Calculated properties

We ran r²SCAN on monoclinic NaBaNb2O5N [#8] and found that its mean atomic volume is 13.5 Å^3/atom.
When 3R-niobium disulfide is calculated with r²SCAN, the spin polarization of the current (negative for minority spin) is 0.00 %, the min. plasma freq. over all directions is 0.56 eV, the ω_p (maximum over directions) is 3.49 eV, the ρλ is 16.3 10⁻¹⁶ Ω m², the product of bulk resistivity and mean free path along the most favourable axis is 11.0 10⁻¹⁶ Ω m² and the highest ρλ among the transport axes is 363.5 10⁻¹⁶ Ω m².
When orthorhombic SnICl [#31] is calculated with rev-vdW-DF2, the formation energy from the elements is -0.83 eV per atom.
We ran r²SCAN on tetragonal HgZnSn2P4 [#82] and found that its shear modulus is 38 GPa and its Young's modulus of elasticity is 96 GPa.
When monoclinic K2Ti2O5 (potassium dititanate) [#12] is calculated with r²SCAN, the net spin moment is 0.00 Bohr magnetons per atom.
When rhombohedral barium titanate is calculated with r²SCAN, the mean atomic volume is 13.0 Å^3/atom. When BaTiO3 (R3m) is measured, the volume is 12.84 Å³/atom (diffraction).
When triclinic RuAs4 [#2] is calculated with HSE06, the calculated E_g (direct) is 1.44 eV.
When delafossite copper indium oxide is calculated with HSE06, the frequency of the most intense IR-active phonon with the HSE06 hybrid functional is 373 cm⁻¹, the IR intensity of the strongest mode (HSE06) is 1107 km/mol per formula unit, the total IR intensity per unit volume (HSE06) is 32.23 km/mol per Å³, the relative contribution of the most intense peak to the total infrared intensity at the HSE06 level is 63 % and the highest Γ-point phonon frequency without LO–TO splitting (HSE06) is 675 cm⁻¹. When it is measured, the highest zone-centre phonon is 678 cm⁻¹ (3-layer polytype, powder, Raman).
When rhombohedral Li2Ca8O9 [#166] is calculated with r²SCAN, the shear modulus is 80 GPa and the Young's modulus of elasticity is 195 GPa.
We ran optB86b-vdW on orthorhombic AgBiO2 [#29] and found that its density is 8.85 g/cc and its E_compound − E_competing phases is 31 meV/atom.
When Pd5Ga4O16 [C2/m] is calculated with r²SCAN, the net spin moment is 0.00 Bohr magnetons per atom.
When monoclinic KMg2BiSe (021) [#14] is calculated with r2SCAN+rVV10, the surface energy σ is 0.48 J/m^2.
When monoclinic AlH2SI3 [#4] is calculated with r2SCAN+rVV10, the incompressibility is 8 GPa.
When trigonal Nd4Cd15S21 [#157] is calculated with r²SCAN, the mean atomic volume is 26.3 Å^3/atom.
When monoclinic Ba4SrFeTa2O12 [#12] is calculated with r2SCAN+U, the largest atom-resolved magnetic moment is 3.38 Bohr magnetons, the magnetization is 0.00 T and the min(E_non-FM) − E_FM is -3 meV per magnetic atom.
When CsTaF6 [R-3] is calculated with r²SCAN, the mean atomic volume is 18.1 Å^3/atom.
We ran r²SCAN on tetragonal Ba2HfTiO6 [#123] and found that its shear modulus is 113 GPa and its Young's modulus of elasticity is 279 GPa.
When cubic Au3Ge5P6 [#217] is calculated with r2SCAN+rVV10, the formation energy from the elements is -0.05 eV per atom.
We ran r2SCAN+rVV10 on monoclinic CsCu2NbTe4 [#5] and found that its density is 5.64 g/cc, its E_compound − E_competing phases is -15 meV/atom and its E_coh is 3.82 eV per atom.
We ran r²SCAN on monoclinic Nb6C5H [#12] and found that its incompressibility is 261 GPa.
When rhombohedral Na6Ti7O14 [#148] is calculated with r²SCAN, the density is 3.93 g/cc, the E_compound − E_competing phases is -5 meV/atom and the E_coh is 5.73 eV per atom.
We ran HSE06 on Li3Be3As2P [P4/nmm] (temperature: 300) and found that its lattice thermal conductivity along the most conductive direction at 300 K from the Boltzmann transport equation with HSE06 is 9.34 W/(m K), its direction-averaged LTC in the isotopically pure limit at 300 K (phonon BTE at the HSE06 level) is 7.04 W/(m K), its four-phonon scattering fraction for heat-carrying phonons at 300 K (BTE, HSE06) is 8.9 %, its HSE06 BTE mean free path Λ_50 at 50% thermal conductivity accumulation at 300 K is 15.9 nm, its lattice thermal conductivity along the a axis at 300 K from the Boltzmann transport equation with HSE06 is 9.34 W/(m K) and its HSE06 phonon thermal conductivity in the b direction at 300 K from Boltzmann transport theory is 9.34 W/(m K).
We ran r2SCAN+D4 on rhombohedral PtAg4H [#166] and found that its density is 11.55 g/cc, its E_compound − E_competing phases is 103 meV/atom and its density of states at the Fermi level is 0.29 per eV per atom.
We ran r²SCAN on hexagonal Ho3Sc2Al4 [#193] and found that its mean atomic volume is 22.8 Å^3/atom.
When hexagonal Y2Sc4O9 [#185] (temperature: 300) is calculated with Boltzmann equation in r2SCAN, the r²SCAN-calculated mean κ_ph at 300 K is 6.8 W/(m K), the lattice contribution to the thermal conductivity along the least conducting axis at 300 K, calculated by solving the BTE with the r²SCAN functional is 6.78 W/(m K), the highest-to-lowest directional ratio of lattice thermal conductivity κ_l at 300 K obtained by solving the BTE with r2SCAN force constants is 1.00, the mean relative spectral width of the phonon modes at 300 K from Boltzmann transport theory at the r²SCAN level is 2.11 % and the wave-like tunneling fraction of the lattice thermal conductivity at 300 K from the Boltzmann transport equation with r2SCAN is 11.03 %.
When Li5Al10Nb3V2N20 [P21] is calculated with r²SCAN, the net spin moment is 0.00 Bohr magnetons per atom.
We ran r²SCAN on trigonal Ba3Al2Ge4 [#157] and found that its logarithmic moment ω_log of the Eliashberg spectral function at the r2SCAN level is 9.1 meV, its clean-limit London penetration depth (r2SCAN) is 109 nm, its clean-limit coherence length (r2SCAN) is 34 nm, its relative width of the superconducting gap distribution on the Fermi surface (r2SCAN functional) is 42 % and its λ⟨ω²⟩ (r2SCAN) is 152 meV².
When Mo2Si2P5 [R3m] (spin-orbit: if heavy) is calculated with r²SCAN, the logarithmic average phonon frequency ω_log in r2SCAN, including any spin-orbit correction is 24.8 meV and the λ_ep⟨(ħω)²⟩ in r²SCAN, including any correction for spin–orbit coupling is 166 meV².
When monoclinic LuBi3O6 (111) [#13] is calculated with r²SCAN, the ionization potential is 5.25 eV.
We ran r²SCAN on orthorhombic RbAg3Au2 [#63] and found that its formation energy from the elements is -0.09 eV per atom.
We ran r²SCAN on orthorhombic CuInSeS [#24] and found that its density is 5.26 g/cc, its E_compound − E_competing phases is 5 meV/atom and its E_coh is 3.54 eV per atom.
When monoclinic PdAs2 (palladium diarsenide) [#15] is calculated with HSE06, the calculated E_g (direct) is 0.92 eV.